Computed values

compound	space group	case	functional	calculated band gap Eg [eV]	lab value
rhombohedral ordered Mg₀.₅Zn₀.₅O(10-10) surface	#166	film 4.4 angstroms in thickness	HSE06@PBE	2.52	Mg0.5Zn0.5O (alloy, P63mc): band gap 4.5 eV (film)
wurtzite AlAs	P63mc	(11-20) surface, 12.1 Å film	PBE0@PBE	2.88	bulk AlAs (F-43m): band gap 2.17 eV (300 K, indirect)
trigonal Sc₂Ge₂S₅	#164	free-standing 2D crystal, 2-layer slab	HSE06	1.42	-
GaAl₂P₃	-	(010)-oriented film, approx. thickness: 12 Å, orientation: {110} (parent cubic basis)	LAK	1.91	-